MgLi₂Sb in P4/mmm, #123 (at the lattice parameters of Li₂MgBi) was studied in PBE, where its incompressibility equals 26 GPa.

zinc-blende GaAs in F-43m was studied in PBE+D3(BJ), where its incompressibility equals 68 GPa. Experiment gives it a bulk modulus of 75.3 GPa (zincblende).

W₂AlAgO₈ in C2/c, #15 was studied in PET-MAD-S 1.6 (machine-learned potential), where its incompressibility equals 138 GPa.

In₂Ni₃Ag in P-6m2, #187 was studied in MACE-MPA-0 (machine-learned potential), where its incompressibility equals 91 GPa.

Within MACE-MPA-0 (machine-learned potential), InVLu in Fmm2, #42 is found to have an incompressibility of 60 GPa.

TaN in P-6m2, #187 (at the lattice parameters of WN) was studied in PBEsol, where its incompressibility equals 454 GPa. When TaN (P-6m2) is measured, the bulk modulus is 351 GPa (powder, in situ high-pressure X-ray diffraction).

Within PBEsol, GeSnSSe in R3m, #160 is found to have an incompressibility of 49 GPa.

Within MACE-MPA-0 (machine-learned potential), Ta4NbV3C4 in Pm is found to have an incompressibility of 242 GPa.

Within PET-MAD-S 1.6 (machine-learned potential), WHfO₄ in P4/mmm, #123 is found to have an incompressibility of 274 GPa.

Ni₆NbTa in Pmm2, #25 was studied in SevenNet-l3i5 (machine-learned potential), where its incompressibility equals 206 GPa.

GaSc₃N₄ in P4/mmm, #123 was studied in PBE+D3(BJ)-ATM, where its incompressibility equals 206 GPa.

Al3PAs2 in Cc was studied in PET-OMAD-S (machine-learned potential), where its incompressibility equals 72 GPa.